DFT results

- tetragonal calcium titanium trioxide: G0W0+BSE binding energy of the lowest direct exciton 0.490 eV, refractive index at 589 nm with excitons 2.353; vs experiment: CaTiO3 (perovskite, Pnma): refractive index = 2.34 (at 589 nm)
- tetragonal GeSc2Te4 (space group I-4): WC mean electron mass 0.78 m_e
- trigonal Ba3SSe2 (space group P-3m1), +2% equibiaxial strain in (11-20), other strain components zero: r2SCAN meta-GGA energy relative to the unstrained cell 7.586 meV/atom, mean in-plane stress, positive in tension 1.748 GPa
- monoclinic Cs2KHTe2O8 (space group C2/m): PBEsol+D3(BJ) calculated smallest direct gap 2.967 eV
- triclinic Zr2Ti2Fe2As3 (space group P1): SevenNet-l3i5 (machine-learned potential) energy of formation -0.77 eV/atom
- wolframite-type ferric niobate, -1% equibiaxial strain in (001): r2SCAN meta-GGA lattice constant a 4.613 Å, lattice constant b 5.574 Å, lattice constant c 5.024 Å, density 5.470 g/cm³, mean distance to the nearest neighbour 1.914 Å, shortest distance from Nb to its first shell of neighbours 1.882 Å; vs experiment: FeNbO4 (monoclinic, ordered wolframite type, P2/c): a = 4.65, b = 5.616, c = 4.996 Å (powder, 300 K, XRD Rietveld refinement, on the paper's own axes)
- MoPdNi2Ge2 (space group P4mm): BLYP density of states within about 0.2 eV of the Fermi level 0.829 states/eV per atom
- orthorhombic Co4AgCu (space group Amm2): SOGGA density of states within about 0.2 eV of the Fermi level 1.042 states/eV per atom, spin polarisation near the Fermi level -69.03 %, largest spin moment on one atom 1.744 μB
- Ir5Pt (space group P4/mmm): MACE-MPA-0 (machine-learned potential) shear modulus (Hill average) 180.2 GPa, Young's modulus (Hill average) 468.4 GPa, elastic constant C11 670.1 GPa, elastic constant C12 238.2 GPa, elastic constant C13 281.1 GPa, elastic constant C33 570.9 GPa
- rhombohedral ZnCdSn2O6 (space group R3): PBEsol+D3(BJ) (remark: doubtful: it includes the strain energy of another functional's geometry) energy of formation -1.60 eV/atom
- monoclinic Cu2SiSe3 (space group Cm), ordered, space group Cm, 50% unlike pairs: v2-sregTM reflectance at 589 nm 32.72 %, refractive index at 589 nm 3.311, extinction coefficient at 589 nm 1.049, refractive index at 193 nm 1.985, extinction coefficient at 193 nm 2.056
- orthorhombic CdHg3STe3 (space group Amm2), -1% equibiaxial strain in (001): r2SCAN meta-GGA longest distance from S to its first shell of neighbours 2.630 Å, strain normal to the (001) plane 1.408 %
- monoclinic GeCu2O4 (space group C2/c): r2SCAN meta-GGA largest spin moment on one atom 0.664 μB; vs experiment: GeCu2O4 (I41/amd): ordered moment = 0.89 μB (for Cu, 2 K, neutron powder diffraction)
- β-plumbic oxide: r2SCAN meta-GGA lattice constant a 4.994 Å, lattice constant c 3.412 Å, density 9.335 g/cm³, mean distance to the nearest neighbour 2.170 Å, shortest distance from O to its first shell of neighbours 2.170 Å, longest distance from O to its first shell of neighbours 2.183 Å; vs experiment: a = 4.941, c = 3.374 Å (plattnerite), density = 9.64 g/cm³ (plattnerite)
- cubic NbNi4Co (space group F-43m): DFT-LDA density of states within about 0.2 eV of the Fermi level 1.052 states/eV per atom, spin polarisation near the Fermi level -46.91 %, largest spin moment on one atom 1.188 μB
- tetragonal HgCd4Se5 (space group I-4): DFT (PBEsol) bulk modulus 52 GPa
- monoclinic C28H16S2 (space group P21/c), external pressure of 4.5 GPa: rVV10 (remark: without LO-TO splitting) top optical phonon 3236 cm-1
- SrCo2GeP (space group Fmm2), I4mm order: DFT (PBEsol) density of states within about 0.4 eV of the Fermi level 0.641 states/eV per atom
- cubic titanium disulphide (space group Pa-3): DFT-LDA bulk modulus 120 GPa; vs experiment: TiS2 (P-3m1): bulk modulus = 45.9 GPa (by x-ray diffraction under pressure)
- trigonal Ca6SO2Cl6 (space group P-31m): DFT-LDA mean electron mass 0.82 m_e
- Cu2B2SSe3 (space group C2), C2 order with 42% unlike pairs: MACE-MPA-0+D3(BJ) (machine-learned potential) bulk modulus 100 GPa
- Mg2Hg2S3Se (space group R-3m): r2SCAN+rVV10 density of states within about 0.2 eV of the Fermi level 0.152 states/eV per atom
- triclinic C2H2BClF3N (space group P-1), external pressure of 1 GPa: r2SCAN+D3(BJ) lattice constant a 7.252 Å, lattice constant b 7.266 Å, lattice constant c 8.939 Å, density 2.086 g/cm³, mean distance to the nearest neighbour 1.282 Å, shortest distance from N to its first shell of neighbours 1.141 Å
- hexagonal La12NiAuIn4 (space group P-62m): DFT (PBEsol) density of states within about 0.4 eV of the Fermi level 1.140 states/eV per atom
- Sc6Zn6SnGe2 (space group C2/m): vdW-DF-cx density of states within about 0.4 eV of the Fermi level 0.706 states/eV per atom
- orthorhombic Co2IrNi2Al5 (space group Amm2): vdW-DF-cx density of states within about 0.2 eV of the Fermi level 0.525 states/eV per atom
- monoclinic Ag2SiS3 (space group P21/c): r2SCAN meta-GGA shortest distance from Si to its first shell of neighbours 2.092 Å, longest distance from Si to its first shell of neighbours 2.178 Å
- NiIrSn8 (space group C222): r2SCAN meta-GGA energy of formation -0.08 eV/atom
- D019 WIr3, shear strain of +6.75% between the [11-20] and [1-100] directions: PET-OMat-S (machine-learned potential) energy relative to the unstrained cell 44.15 meV/atom, shear stress 14.84 GPa
- orthorhombic Y2Ga4ScAlN8 (space group Amm2), -2% axial strain in the [001] direction: HLE16 median energy of the optical transitions 6.589 eV
- trigonal CaRhO6Br (space group P312): MS2 volume 12.3 Å³/atom
- rhombohedral Y4HfZr3O14 (space group R-3m), +1.5% equibiaxial strain in (0001): vdW-DF-cx calculated band gap 2.96 eV